First-principles data

With r²SCAN, we obtain for PbFe2ZrO6 [R3] (+2% uniaxial strain along [0001]) a magnetic moment per atom of 0.00 μ_B/atom. Calculations on NiPd [No. 164] with GGA-PBEsol yield a magnetic moment per atom of 0.48 μ_B/atom. With GGA-PBE, we obtain for NiCoIn [No. 194] (at 4 gigapascals) (remark: doubtful) a magnetic moment per atom of 0.29 μ_B/atom. With GGA-PBE, we obtain for KMnS2 [No. 15] (uniaxial [100] strain of -0.8%) a magnetic moment per atom of 0.50 μ_B/atom. With GGA-PBE, we obtain for Hf2Nb2CrN5 [No. 139] (-1.2% isotropic strain within the (001) plane) a magnetic moment per atom of 0.24 μ_B/atom. Calculations on Cd2CrO4 [No. 139] (at 5 gigapascals) with GGA-PBE yield a magnetic moment per atom of 0.28 μ_B/atom. With GGA-PBE, we obtain for Mn3SnN [No. 221] a magnetic moment per atom of 0.59 μ_B/atom. Experimentally, Mn3SnN (perovskite, Pm-3m) has a saturation moment per atom of 0.396 μB (ferromagnetic, per Mn atom). Calculations on LiMnSi2O6 [No. 15] with r²SCAN yield a magnetic moment per atom of 0.40 μ_B/atom. Calculations on a freestanding sheet of VTaAs2Br2 with DFT-LDA yield a magnetic moment per atom of 0.00 μ_B/atom. Calculations on MoVF6Cl2 [Fm-3m] with LAK (remark: not the ground state) yield a magnetic moment per atom of 0.43 μ_B/atom. Calculations on a freestanding sheet of VS2 with GGA-PBE (remark: doubtful) yield a magnetic moment per atom of 0.05 μ_B/atom. With GGA-PBEsol, we obtain for Ni3Pd [Fm-3m] (at 2 GPa) a magnetic moment per atom of 0.54 μ_B/atom. Experiment gives Ni0.75Pd0.25 (alloy, Fm-3m) at ambient pressure a saturation moment per atom of 0.59 μB.